DFT results

With PBEsol, we obtain for TaNbN in Pca2$_{1}$, No. 29 a heat of formation of -1.06 eV/atom. With r2SCAN, we obtain for NaGaH$_{2}$ in Pnma, No. 62 a volumetric mass density of 2.74 g cm⁻³, an energy relative to competing phases of -21 meV atom⁻¹ and an energy of cohesion of 2.36 eV/atom. Calculations on AgRhF$_{4}$ in Cmmm, No. 65 with r2SCAN yield a heat of formation of -1.56 eV/atom. Calculations on ReCoO4Br in P63mc, No. 186 (transition: Curie) with r2SCAN fit to orders, Monte Carlo yield a Curie temperature from exchange parameters fitted to energies of magnetic configurations of 13 K. Calculations on P$_{4}$O$_{3}$S$_{6}$ in P2$_{1}$/m, No. 11 with r2SCAN+D4 yield a volume of 21.3 Å³ per atom. With r2SCAN, we obtain for uranium antimonide (USb) in Pm-3m, No. 221 a calculated energy band gap of 0.00 eV. When USb (NaCl type, Fm-3m) is measured, the band gap is 0 eV (metallic, no gap). With PBE, we obtain for ScCuSi in P4/nmm, No. 129 a magnetic moment per atom of 0.00 μ_B/atom. Calculations on NbMn6Ge6 in Immm with r2SCAN yield a magnetic moment per atom of 1.05 μ_B/atom. With r2SCAN+U, we obtain for TiRuF$_{8}$ in P2$_{1}$/c, No. 14 a maximum local moment m$_{max}$ of 1.07 μB, a saturation magnetization of 0.00 T and an energy gain of the FM state over the most stable alternative spin configuration of -8 meV per magnetic atom. With PBE, we obtain for TaOsAs in F-43m, No. 216 a heat of formation of -0.24 eV/atom. With r2SCAN, we obtain for PbSb2O6-type SrSb2O6 in P-31m a volumetric mass density of 5.42 g cm⁻³ and an energy of cohesion of 4.74 eV/atom. With r2SCAN+rVV10, we obtain for CuAu-I GaAlAs$_{2}$ a magnetic moment per atom of 0.00 μ_B/atom. Calculations on BiSiS$_{3}$ in Pc, No. 7 with r2SCAN+rVV10 yield a volumetric mass density of 4.77 g cm⁻³ and an energy of cohesion of 3.88 eV/atom. With r2SCAN+rVV10, we obtain for K$_{2}$LiVBr$_{6}$ in C2/m, No. 12 (remark: the magnetic order is undecided) a magnetic moment per atom of 0.00 μ_B/atom. With r2SCAN+rVV10, we obtain for NaCrSn2S6 in P-31m a volume of 23.4 Å³ per atom. With PBE, we obtain for Cs3NaS in P63/mmc a volumetric mass density of 2.10 g cm⁻³ and an energy of cohesion of 1.82 eV/atom. Calculations on Ra(PF$_{6}$)$_{2}$ in P-3m1, No. 164 with r2SCAN+rVV10 yield a volumetric mass density of 4.15 g cm⁻³ and an energy of cohesion of 4.46 eV/atom. With r2SCAN+D4, we obtain for LuO(OH) in P21/m a volumetric mass density of 8.42 g cm⁻³ and an energy relative to competing phases of -24 meV atom⁻¹. With r2SCAN+rVV10, we obtain for α-TiNBr in Pmmn a volume of 18.2 Å³ per atom. In experiments on it, the volume is 18.26 Å³/atom (diffraction). Calculations on LaOsSi in Pnma, No. 62 (treated as non-magnetic) with r2SCAN yield a volume of 19.4 Å³ per atom. With HSE06, we obtain for NaScC2O6 in R-3, No. 148 a heat of formation of -2.19 eV/atom. Calculations on Zr5Ti3Mo2Cu2 in P4mm with r2SCAN yield a heat of formation of -0.05 eV/atom. Calculations on HfMo$_{5}$Si$_{4}$ in Amm2, No. 38 with PBE yield a heat of formation of -0.35 eV/atom. With HSE06, we obtain for PSI in P2$_{1}$/c, No. 14 a calculated minimum direct band gap of 2.67 eV.